{"formula": "SrBF5", "sg": "No. 38", "xc": "PET-MAD-S 1.6 (machine-learned potential)", "volume per atom [Å3/atom]": 12.2}
{"formula": "AgAu2Sn", "sg": "No. 36", "xc": "r2SCAN", "volume per atom [Å3/atom]": 20.0}
{"formula": "YCoIr4", "sg": "No. 65", "xc": "PBEsol", "volume per atom [Å3/atom]": 16.1}
{"formula": "Co3RhAs4S4", "sg": "No. 146", "xc": "PBEsol", "volume per atom [Å3/atom]": 14.4}
{"formula": "Ba2TiSe4", "sg": "No. 139", "xc": "PET-OMat-S (machine-learned potential)", "volume per atom [Å3/atom]": 29.6}
{"formula": "NbMo4WCN5", "sg": "No. 6", "xc": "r2SCAN", "volume per atom [Å3/atom]": 10.3}
{"formula": "HfZrN2", "sg": "No. 59", "xc": "PBEsol", "volume per atom [Å3/atom]": 11.6}
{"formula": "Ga4PSb3", "sg": "Cm", "xc": "PET-OMat-S (machine-learned potential)", "volume per atom [Å3/atom]": 27.7}
{"formula": "ScPd", "sg": "No. 63", "xc": "r2SCAN", "volume per atom [Å3/atom]": 18.6, "experimental value": "ScPd (Pm-3m): volume = 17.69 Å³/atom (diffraction)"}
{"formula": "Sn3Ge4", "sg": "No. 12", "xc": "PBEsol", "volume per atom [Å3/atom]": 27.7}
{"formula": "AsPN2F4", "sg": "Cm", "xc": "r2SCAN+D3(BJ)", "volume per atom [Å3/atom]": 14.1}
{"formula": "Mn4AuC2As", "sg": "No. 187", "xc": "MACE-MPA-0 (machine-learned potential)", "volume per atom [Å3/atom]": 11.9}